Calculated properties

Task: estimate the DFT (PBE) result for TiSiO4 (space group P2, #3) (remark: doubtful).
Answer: effective mass of electrons 5.33 m0

Q: What does DFT (PBE) give for TiNi2Al (space group Fm-3m, #225)?
A: The DOS near EF (about ±0.2 eV) is 0.880 states/eV per atom and the average band velocity magnitude at EF is 3.024 10⁵ m/s.

Q: What does DFT (r2SCAN) give for VFeTiO5 (space group Cm, #8)?
A: The computed minimum vertical band gap is 0.529 eV.

Q: What does AM05 give for PbZrO3 (space group P4mm, #99)?
A: The volume per atom is 14.5 Å³/atom.
In the lab, PbZrO3 (Pbam) shows a volume of 14.25 Å³/atom (300 K, diffraction).